compound & space group & functional & atomic volume [Å³/atom] & lab value \\
\hline
CaMg2Sb2 & P-3m1 & DFT (PBEsol) & 28 & volume = 28.51 Å³/atom (diffraction) \\